{"formula": "molybdenum tungsten thallium oxide (MoWTl2O8)", "sg": "Immm", "xc": "AM05", "enthalpy of formation [eV/atom]": -1.40}
{"formula": "Ta3W3Mo intermetallic", "sg": "R3m", "case": "neutral molybdenum monovacancy, 28-atom supercell, referenced to the pure elements", "xc": "optB88-vdW", "remark": "doubtful: it includes the strain energy of another functional's geometry", "defect formation enthalpy ΔHf [eV]": 4.48}
{"formula": "lanthanum gold zinc arsenide (LaAuZnAs2)", "sg": "P3m1", "case": "(11-20) face, t_film = 8.6 Å", "xc": "hybrid DFT (HSE06)", "ionization potential (IP) [eV]": 4.07}
{"formula": "TiV2Ir intermetallic", "sg": "Ama2", "xc": "vdW-DF-C09", "remark": "doubtful: it includes the strain energy of another functional's geometry", "enthalpy of formation [eV/atom]": -0.54}
{"formula": "Mn4AuC2As", "sg": "P-6m2", "case": "neutral manganese monovacancy (site 2 of 2), 32-atom supercell, referenced to the pure elements", "xc": "N12", "remark": "doubtful: it includes the strain energy of another functional's geometry", "defect formation enthalpy ΔHf [eV]": 2.84}
{"formula": "sodium palladium selenide (Na2PdSe2)", "sg": "Cmc21", "case": "(100) face, t_film = 3.7 Å", "xc": "DFT-PBEsol", "E_vac − E_CBM [eV]": 2.89}
{"formula": "Cs2Ga2As2O", "case": "(110)-oriented film, approximately 8 Å thick, indexed in the ordered unit cell, with Tl on the outermost Cs sites", "xc": "hybrid DFT (HSE06)", "ionization potential (IP) [eV]": 4.90}
{"formula": "Mg5In6Ga intermetallic", "sg": "Immm", "case": "(001) face, t_film = 20.2 Å", "xc": "DFT-PBEsol", "remark": "doubtful", "density of states within about 0.2 eV of the Fermi energy [states/eV per atom]": 0.395}
{"formula": "Ta10Nb3", "sg": "P-1", "case": "neutral Ta vacancy (next to 8 Ta), 26-atom cell", "xc": "DFT-PBEsol", "density of states within about 0.4 eV of the Fermi energy [states/eV per atom]": 1.254}
{"formula": "Ga4Al4PAs7", "sg": "R3", "case": "In substituting for Al (site 2 of 2), 1 in 8", "xc": "hybrid DFT (HSE06)", "calculated largest gap near EF [eV]": 0.526, "calculated electronic gap between occupied and empty levels [eV]": 0.526}
{"formula": "NbFeIrAl intermetallic", "sg": "F-43m", "case": "neutral niobium monovacancy, 32-atom supercell, referenced to the pure elements", "xc": "DFT-PBEsol", "defect formation enthalpy ΔHf [eV]": 2.40}
{"formula": "MoPd5 intermetallic", "sg": "Cmmm", "case": "(010) face, t_film = 11.6 Å", "xc": "MEAM (force field)", "γ_surf [J/m²]": 1.56}
{"formula": "Mg3ScZn8 intermetallic", "sg": "P3m1", "case": "neutral antisite scandium on the zinc sublattice (site 4 of 4), 36-site supercell", "xc": "DFT (LDA)", "density of states within about 0.4 eV of the Fermi energy [states/eV per atom]": 0.391}
{"formula": "CuAu-ordered CuInS2", "case": "silicon incorporated on the indium sublattice, 1 in every 8 substituted", "xc": "DFT (r2SCAN)", "lattice parameter a [Å]": 3.931, "length of lattice vector c [Å]": 5.416, "average distance from the dopant site to its 4 nearest neighbors [Å]": 2.183, "change in cell volume per atom [%]": -1.372}
{"formula": "HfZr2CN2", "sg": "I4/mmm", "xc": "AM05", "density of states within about 0.4 eV of the Fermi energy [states/eV per atom]": 0.254}
{"formula": "Fr5Br4I", "sg": "Immm", "xc": "DFT-PBEsol", "enthalpy of formation [eV/atom]": -1.77}
{"formula": "NiAu2Zn intermetallic", "sg": "P4mm", "case": "(110) face, t_film = 8.1 Å", "xc": "DFT (LDA)", "remark": "doubtful: it includes the strain energy of another functional's geometry", "γ_surf [J/m²]": 1.55}
{"formula": "Y3Au2Al intermetallic", "sg": "P4/mmm", "xc": "HSE12+SOC", "calculated electronic band gap [eV]": 0.00}
{"formula": "CsK2AsO4(100) surface", "sg": "I-42m", "case": "t_film = 15.9 Å", "xc": "SevenNet-l3i5 (machine-learned potential)", "γ_surf [J/m²]": 0.30}
{"formula": "RuPdAs", "sg": "F-43m", "case": "(110) surface, 8.1 Å film", "xc": "PET-MAD-S 1.6 (machine-learned potential)", "γ_surf [J/m²]": 1.59}
{"formula": "SrMg5In6 intermetallic", "sg": "Cmmm", "case": "(010) face, t_film = 14.2 Å", "xc": "DFT (LDA)", "work function Φ [eV]": 3.69}
{"formula": "gold indium antimonide (Au3InSb2)", "sg": "I4/mmm", "case": "(100) face, t_film = 5.9 Å", "xc": "DFT (r2SCAN)", "remark": "doubtful", "density of states within about 0.2 eV of the Fermi energy [states/eV per atom]": 0.501}
{"formula": "scheelite-type BaWO4", "case": "titanium incorporated on the barium sublattice, 1 in every 4 substituted", "xc": "DSH", "calculated electronic gap between occupied and empty levels [eV]": 1.909, "total spin magnetic moment of the cell [μB]": 2, "largest on-site spin moment [μB]": 0.778}
{"formula": "ZnMnSiO5", "sg": "P-1", "case": "neutral silicon monovacancy, 32-atom supercell, referenced to the pure elements", "xc": "r2SCAN+rVV10", "remark": "not the ground state; doubtful", "defect formation enthalpy ΔHf [eV]": 13.43}
{"formula": "silver gallium telluride (Ag3GaTe4)", "sg": "I-42m", "case": "phosphorus incorporated on the tellurium sublattice, 1 in every 16 substituted", "xc": "hybrid DFT (HSE06)", "density of states within about 0.4 eV of the Fermi energy [states/eV per atom]": 0.520}
{"formula": "HgInAsSe", "sg": "R3m", "xc": "DFT (r2SCAN)", "lattice parameter a [Å]": 4.335, "length of lattice vector c [Å]": 21.39}
{"formula": "bismuth antimonide (Bi5Sb7)", "sg": "Cm", "case": "(010) face, t_film = 13.2 Å", "xc": "hybrid DFT (HSE06)", "remark": "doubtful: the cells may differ in a second way, such as a distortion that only some of them made, so their differences needn't come from the stated change", "calculated electronic band gap [eV]": 0.19}
{"formula": "CsLi2H3O3", "sg": "P21/m", "xc": "hybrid DFT (HSE06)", "lattice parameter a [Å]": 6.502, "cell length b [Å]": 5.279, "length of lattice vector c [Å]": 6.445, "measured": "a = 6.519, b = 5.271, c = 6.401 Å (on the paper's own axes)"}
{"formula": "Al4CO4(010) surface", "sg": "Cmc21", "case": "t_film = 8.6 Å", "xc": "optB88-vdW", "remark": "doubtful: it includes the strain energy of another functional's geometry", "γ_surf [J/m²]": 2.80}
{"formula": "tantalum aluminum germanide (Ta6AlGe)", "sg": "Pm-3", "case": "arsenic incorporated on the germanium sublattice, 1 in every 4 substituted", "xc": "DFT (r2SCAN)", "lattice parameter a [Å]": 5.161, "average distance from the dopant site to its 12 nearest neighbors [Å]": 2.887, "change in cell volume per atom [%]": -0.069}
{"formula": "WRuGe2", "sg": "Fm-3m", "case": "neutral W-on-Ru antisite, 32-atom cell", "xc": "r2SCAN+SOC", "density of states within about 0.4 eV of the Fermi energy [states/eV per atom]": 0.795}
{"formula": "Ca2CuAgTe2F2", "sg": "P-4m2", "xc": "LAK", "remark": "doubtful: it includes the strain energy of another functional's geometry", "mixing energy relative to CaCuTeF and CaAgTeF in the P4/nmm structure [meV per atom]": 25.74}